{"formula": "IrPtGeSi", "sg": "Pm", "xc": "GGA-PBE", "electronic DOS in a window of about ±0.2 eV centered on the Fermi energy [states/eV per atom]": 0.148}
{"formula": "Nb3CN2", "sg": "C2/m", "xc": "r²SCAN", "lattice parameter along the a axis [Å]": 16.33, "unit cell dimension b [Å]": 3.128, "c [Å]": 5.447, "theoretical density [g/cm³]": 8.064, "⟨d_NN⟩ [Å]": 2.187, "β (conventional cell) [degrees]": 109.3}
{"formula": "elemental tin", "sg": "Immm", "xc": "rVV10", "average volume per atom [Å3/atom]": 28.9, "measured": "Sn (I41/amd): volume = 27.06 Å³/atom (298 K, diffraction)"}
{"formula": "Sr2AlTaO6", "sg": "P4/mmm", "case": "at 6 GPa", "xc": "HSE06@PBE", "computed band gap [eV]": 2.90}